formula  space group  system  method  remark  result  measured
Sn2Y2La2O  I4/mmm  neutral Sn antisite on the Y site (Sn_Y), 35-atom supercell, elemental reference states  MACE-MPA-0 (machine-learned potential)  -  formation energy 1.56 eV  -
AuCsTe  Pmma  (001) surface plane, slab thickness = 21.8 Å  HSE  -  valence band maximum below the vacuum level 3.84 eV  -
Ta3Ti3In2  I4mm  -  GGA-PBEsol  -  density of states N(E) averaged over approximately E_F ± 0.4 eV 1.026 states/eV per atom; G_H 51.37 GPa; Young's modulus E in the Hill approximation 137.0 GPa; maximum zone-centre vibrational frequency of the computational cell 249.9 1/cm; mixing energy relative to Ti3In and Ta3In in the P4/mmm structure 77.72 meV/atom; Poisson's ratio ν_H in the Hill approximation 0.333  -
Sn4S5  I4/m  -  GGA-PBEsol  without LO-TO splitting  top zone-centre optical mode 200 1/cm  -
2H-NbSe2  P63/mmc  N substituting for Se, 1 in 16  HSE06+D3(BJ)  doubtful: the cells may differ in a second way, such as a distortion that only some of them made, so their differences needn't come from the stated change  density of states N(E) averaged over approximately E_F ± 0.4 eV 0.505 states/eV per atom  -
ZnCu3Au4  C2/m  Cd at the Cu position (Cd_Cu) (next to 8 Au and 4 Zn), 1 of 12 replaced  r²SCAN  -  density of states N(E) averaged over approximately E_F ± 0.4 eV 0.297 states/eV per atom  -
La3Pd  Cmcm  (110) surface, 11.0 Å film  r²SCAN  -  electron work function 2.66 eV  -
Mo2W2Ta  R-3m  vanadium at the W position, 1 of 14 replaced  HSE  -  ΔE_sub -0.22 eV  -
Pb6Se5Te  Pmmm  neutral Se vacancy (V_Se) (site 1 of 3), 24-atom supercell, elemental reference states  MACE-MPA-0 (machine-learned potential)  -  formation energy 2.05 eV  -
Sc8GeAs5  I-4  Sb at the As position (Sb_As) (site 1 of 2), 1 of 10 replaced  r²SCAN  -  density of states N(E) averaged over approximately E_F ± 0.4 eV 0.850 states/eV per atom  -
NiCaGe  P4/nmm  Ga at the Ge position (Ga_Ge), 1 of 8 replaced  LDA  -  density of states N(E) averaged over approximately E_F ± 0.4 eV 0.744 states/eV per atom  -
GaRh2Hf  I4/mmm  Ni at the Rh position (Ni_Rh), 1 of 16 replaced  r²SCAN  -  density of states N(E) averaged over approximately E_F ± 0.4 eV 0.317 states/eV per atom  -
Ni2FeMn  R3m  (11-20) surface plane, slab thickness = 6.1 Å  GGA-PBEsol  doubtful  electron work function 4.34 eV  -
In5Pt11  P2/m  neutral Pt antisite on the In site (Pt_In) (next to 12 Pt), 32-atom supercell, Pt-rich conditions  GGA-PBEsol  -  formation energy 0.77 eV  -
ZrCa6Se8  Fm-3m  neutral Ca self-interstitial (Ca_i), supercell of 30 atoms  CAM-B3LYP  doubtful: the moment doesn't fit the electron count, so bands are partly filled on this k-mesh  calculated widest gap in the density of states around E_F 2.952 eV; calculated gap between the highest occupied and lowest unoccupied levels 0.000 eV; total spin magnetic moment of the cell 1.5 Bohr magnetons; maximum local spin moment 0.878 Bohr magnetons  -
MgZnO2  Pmma  (100) surface, 14.8 Å film  HSE12  -  valence band maximum below the vacuum level 6.36 eV  -
Zn2CdMgSe4  Cm  Sb at the Se position (Sb_Se) (next to 1 Cd, 1 Mg and 2 Zn), 1 of 16 replaced  GGA-PBEsol  doubtful: it relaxed to a cell whose proportions differ from the given one's by over 8%  total spin magnetic moment of the cell 1 Bohr magnetons; maximum local spin moment 0.235 Bohr magnetons  -
manganese aluminum  P4/mmm  (101) surface plane, slab thickness = 8.5 Å  HISS  -  magnetic moment per atom 1.87 μ_B/atom  -
Sn3Pt2S8Se2  P3m1  neutral S vacancy (site 3 of 8), 60-atom cell, from the pure elements  rVV10  -  formation energy 1.52 eV  -
Cu2HgSiS4  Pmn21  C substituting for S (site 3 of 3), 6.25% C  GW (G0W0@r2SCAN)  doubtful  calculated widest gap in the density of states around E_F 0.712 eV; calculated gap between the highest occupied and lowest unoccupied levels 0.712 eV  -
westerveldite (iron arsenide)  -  (001) surface plane, slab thickness = 5.9 Å  BEEF-vdW  not the ground state  electron work function 5.10 eV  -
InBaGe  P3m1  (11-20) surface plane, slab thickness = 11.4 Å  r²SCAN  -  mean nearest-neighbor separation 2.975 angstrom; vertical distance between the film's topmost and bottommost nuclei 9.785 angstrom; closest atom–atom distance 2.625 angstrom  -
NiTiSc  P-62m  -  SevenNet-0 (machine-learned potential)  -  c44 18.25 GPa; Poisson's ratio ν_H in the Hill approximation 0.436; longitudinal wave velocity of the polycrystalline aggregate 5.087 km/s; polycrystalline shear wave velocity 1.718 km/s; θ_D from elastic constants 226.9 K  -
InAl5P5Sb  Cm  neutral P vacancy (site 3 of 5), 36-atom cell  optPBE-vdW  doubtful: the k-mesh, or the interpolation on it, may be too coarse  total spin magnetic moment of the cell 0.444 Bohr magnetons; maximum local spin moment 0.030 Bohr magnetons  -
Al2VHf  P4/mmm  -  vdW-DF-C09  -  density of states N(E) averaged over approximately E_F ± 0.4 eV 0.792 states/eV per atom  -
ScSiTe3  P-31m  ultrathin sheet, thickness 1 layer  LDA  -  valence band maximum below the vacuum level 5.55 eV  -
chromium(III) iodide  -  Ti at the Cr position (Ti_Cr) in a sheet, 1 of 8 replaced  BLYP  -  valence band maximum below the vacuum level 4.86 eV  -
Sn2AuPdLa  P4/nmm  (100) surface plane, slab thickness = 9.2 Å  HSE12  doubtful: it includes the strain energy of another functional's geometry  E_surf 1.02 J/m²  -
Au3Mn  -  (100) slab, ≈8-Å-thick layer  r²SCAN  -  magnetic moment per atom 1.16 μ_B/atom  -
hafnium triselenide  P21/m  -  HSE06+D3(BJ)  -  calculated widest gap in the density of states around E_F 0.965 eV; calculated gap between the highest occupied and lowest unoccupied levels 0.965 eV  band gap = 1.02 eV
Ni2PtTe3S3  R3  -  MACE-MPA-0 (machine-learned potential)  doubtful: it includes the strain energy of another functional's geometry  heat of formation -0.22 eV per atom  -
Mo2W3S5Se5  Cm  ultrathin sheet, thickness 1 layer  HSE06+D3(BJ)  doubtful  electron affinity (EA) 3.71 eV  -